DFT results

WVSe3Te (P3m1, no. 156) by rVV10 => DOS within ~0.4 eV of E_F 0.338 states/eV per atom, spin polarization around the Fermi energy -21.39 %, largest on-site spin moment 0.932 μB
Y6Pd2Li3Ag (I4mm, no. 107) by r2SCAN => DOS within ~0.4 eV of E_F 0.795 states/eV per atom, highest zone-center phonon frequency of the computed cell 343.1 cm⁻¹, mixing energy relative to Y3PdAg2 and Y3PdLi2 in the P4/mmm structure -11.78 meV atom⁻¹
D022 TaAl3 (I4/mmm, no. 139) by HSE06 => DOS within ~0.4 eV of E_F 0.125 states/eV per atom
MgMn5SSe5 (Cm, no. 8) by PBEsol+SOC (remark: not the ground state) => DOS within ~0.4 eV of E_F 0.369 states/eV per atom, largest on-site spin moment 4.293 μB, magnitude of the largest atomic orbital magnetic moment 0.014 μB
Hf2ZrN2 (C2/m, no. 12) by rev-vdW-DF2 => DOS within ~0.4 eV of E_F 0.429 states/eV per atom
Ca3Fe2PbO9 (P-3m1), on the lattice of Ba3Fe2PbO9 by r2SCAN => DOS within ~0.4 eV of E_F 0.124 states/eV per atom, spin polarization around the Fermi energy 64.72 %, largest on-site spin moment 3.364 μB
La2PtCu3 (Pmm2, no. 25) by BEEF-vdW => DOS within ~0.4 eV of E_F 0.669 states/eV per atom
FeIr3 (P4/mmm, no. 123), +2.25% biaxial strain in the (001) plane by LDA => DOS within ~0.4 eV of E_F 1.170 states/eV per atom, largest on-site spin moment 1.998 μB
HfZrV10 (C2/m, no. 12), +1.6% biaxial strain in the (001) plane by TM => DOS within ~0.4 eV of E_F 1.627 states/eV per atom
MoWRh4Cu2 (Cmmm, no. 65) by HSE06 => DOS within ~0.4 eV of E_F 0.370 states/eV per atom, shear modulus (VRH average) 115.6 GPa, VRH-averaged elastic modulus E 304.4 GPa, highest zone-center phonon frequency of the computed cell 259.2 cm⁻¹, mixing energy relative to WRh2Cu and MoRh2Cu in the I4/mmm structure -0.011 meV atom⁻¹, VRH Poisson's ratio 0.317
ScVF6 (Fm-3m, no. 225) by r2SCAN (remark: doubtful: the run may have ended in a false, metastable or unconverged electronic or spin state) => DOS within ~0.4 eV of E_F 0.499 states/eV per atom, highest zone-center phonon frequency of the computed cell 583.0 cm⁻¹
ZrTi4NbN6 (P3m1, no. 156) by optPBE-vdW => DOS within ~0.4 eV of E_F 0.451 states/eV per atom
Lu2HfIr3Co3In3 (Imm2, no. 44) by optB88-vdW (remark: not the ground state) => DOS within ~0.4 eV of E_F 0.536 states/eV per atom, spin polarization around the Fermi energy 12.94 %, largest on-site spin moment 0.567 μB
Ti6Ni4InGa (I4/mmm, no. 139) by SOGGA11 => DOS within ~0.4 eV of E_F 1.233 states/eV per atom, mixing energy relative to Ti3Ni2Ga and Ti3Ni2In in the P4/mmm structure 10.13 meV atom⁻¹
Nb4Rh4Sn3Sb (P-43m, no. 215), +1% biaxial strain in the (111) plane by HSE03 => DOS within ~0.4 eV of E_F 0.775 states/eV per atom, strain energy 3.257 meV atom⁻¹, avg. in-plane stress (+ = tension) 2.642 GPa
La2W4PbSiGe2C2 (I4mm, no. 107) by rev-vdW-DF2 => DOS within ~0.4 eV of E_F 0.508 states/eV per atom, mixing energy relative to La2W4SiGe3C2 and La2W4Pb3SiC2 in the I4mm structure 1.835 meV atom⁻¹
Sc6TaO12 (R-3, no. 148) by r2SCAN (remark: doubtful: the average over energy may be far from the value at the Fermi level itself, and can even change the other way) => DOS within ~0.4 eV of E_F 0.584 states/eV per atom
CaMn2P2 (I4/mmm, no. 139) by HSE06 => DOS within ~0.4 eV of E_F 0.231 states/eV per atom, spin polarization around the Fermi energy 2.84 %, largest on-site spin moment 1.950 μB; vs experimental value: CaMn2P2 (P-3m1): ordered moment = 4.2 μB (for Mn, give or take 0.5, at a low temperature, by neutron diffraction, on a single crystal)
In4Au4BiSb3 (P-43m, no. 215), on the lattice of In4Ni4BiSb3 by PBEsol => DOS within ~0.4 eV of E_F 0.443 states/eV per atom
Sc9NiPd2 (Immm, no. 71) by r²SCAN+rVV10 => DOS within ~0.4 eV of E_F 0.959 states/eV per atom, mixing energy relative to Sc3Ni and Sc3Pd in the Immm structure 4.445 meV atom⁻¹
Pt3Co (Pm-3m, no. 221) by vdW-DF-cx => DOS within ~0.4 eV of E_F 1.393 states/eV per atom, spin polarization around the Fermi energy -43.92 %, largest on-site spin moment 1.931 μB; vs experimental value: ordered moment = 1.64 μB (Cu3Au type, for Co, atomically ordered)
Hf4ZrTiSn2 (I4/mmm, no. 139) by r2SCAN => DOS within ~0.4 eV of E_F 1.026 states/eV per atom, highest zone-center phonon frequency of the computed cell 193.2 cm⁻¹, mixing energy relative to Zr5TiSn2 and Hf5TiSn2 in the I4/mmm structure 4.451 meV atom⁻¹
Pd3Ag2AuO6 (P2/m, no. 10) by TM => DOS within ~0.4 eV of E_F 0.346 states/eV per atom, mixing energy relative to PdAgO2 and PdAuO2 in the Pmmm structure -20.91 meV atom⁻¹
Pd2InGaSn2 (P-4m2, no. 115) by AM05 => DOS within ~0.4 eV of E_F 0.369 states/eV per atom, mixing energy relative to PdInSn and PdGaSn in the F-43m structure 7.405 meV atom⁻¹